* 6H-ZnS (P63mc), (10-10) surface, 4.4 Å film: DFT (LDA) (remark: doubtful: it includes the strain energy of another functional's geometry) surface energy per unit area 1.02 J m⁻²
* FeAs4 (No. 15): DFT-PBEsol atomic volume 17.9 Å^3/atom
* SnIn (No. 123): DFT-PBEsol (remark: doubtful: the cell and its end members may not have kept one structure) ΔE_mix vs. I4/mmm In and I4/mmm Sn 6.004 meV/atom
* A15 AuZr3: DFT-PBEsol a 5.449 angstrom [experimental value: a = 5.482 Å (A15)]
* Sn2Ge6Se7S (No. 8): DFT (LDA) (remark: doubtful: it includes the strain energy of another functional's geometry) excess enthalpy over a mechanical mixture of Pm SnGe3Se4 and Pm SnGe3S4 2.853 meV/atom
* MnO2 (P42nm): DFT-PBE maximum site-projected spin moment 2.211 Bohr magnetons [experimental value: MnO2 (rutile, P42/mnm): ordered moment = 2.34 μB (for Mn, neutron scattering)]
* Nb2CN (No. 44): DFT-r2SCAN E_form -0.85 eV/atom
* Al3Ta2Sc2 (No. 65), neutral antisite Ta on the Sc sublattice, 28-atom cell: DFT-PBE near-Fermi-level density of states (DOS, window half-width ≈ 0.4 eV) 0.554 states/eV per atom
* Ni5Ir2CoSi8 (No. 6): LAK (remark: doubtful: it includes the strain energy of another functional's geometry) E_form -0.40 eV/atom
* Al2Zr4SbP (No. 6): DFT-r2SCAN (remark: doubtful: it includes the strain energy of another functional's geometry) excess enthalpy over a mechanical mixture of Pmn21 Zr2AlSb and Pmn21 Zr2AlP 17.02 meV/atom
* (110) CuNi surface (No. 12), 4.7 Å film: DFT-PBEsol mean nearest-neighbour distance 2.373 angstrom, geometric slab thickness excluding atomic radii 3.773 angstrom, minimum interatomic distance 2.337 angstrom
* (001) MnP-type NiSi surface (No. 62), 8.3 Å film: MACE-MPA-0 (machine-learned potential) surface energy per unit area 1.88 J m⁻²
* Cd2ZnTe3 (P3m1), neutral Te vacancy (next to 4 Cd), 24-atom cell: HSE06@PBE computed largest E_g near the Fermi energy 1.463 eV, computed ε(lowest unoccupied) − ε(highest occupied) 1.463 eV
* palladosilicide (Pd2Si), (10-10) surface plane, 22.6 Å film: MACE-MPA-0 (machine-learned potential) surface energy per unit area 1.42 J m⁻²
* (110) PbFeRu2 surface (No. 225), 8.8 Å film: DFT-PBEsol surface energy per unit area 1.61 J m⁻²
* C15 MgZn2 (Fd-3m), neutral Mg vacancy, 24-atom cell, Mg-rich: PET-OMAD-S (machine-learned potential) formation enthalpy 1.06 eV
* (11-20) ZrTi2CN2 surface (No. 156), 7.7 Å film: DFT-r2SCAN E_vac − E_F 3.01 eV
* Pt2ThSi2 (No. 129), neutral antisite Th on the Pt sublattice (4-fold site), 30-atom cell: DFT-r2SCAN near-Fermi-level density of states (DOS, window half-width ≈ 0.4 eV) 0.343 states/eV per atom
* Hg2K (No. 74), La on the K site, 1 in 8: DFT-PBEsol substitution energy E_sub -0.24 eV
* PdFe (No. 166): DFT-PBEsol net spin moment 1.61 μB/atom [experimental value: Fe0.5Pd0.5 (alloy, Fm-3m): saturation moment per atom = 1.604 μB]
* (110) zinc blende GaN surface (No. 216), 6.4 Å film: DFT-PBEsol E_vac − E_CBM 4.20 eV [experimental value: GaN (P63mc): electron affinity = 4.1 eV (n-type)]
* AlGa2InP3Sb (No. 6): MACE-MPA-0+D3(BJ) (machine-learned potential) E_form -0.26 eV/atom
* Zr2N2ClBr (No. 160), isolated sheet, 2 layers: DFT (LDA) (remark: doubtful) ionization energy 5.96 eV
* InAlCO (No. 156): MACE-MPA-0 (machine-learned potential) E_form -0.51 eV/atom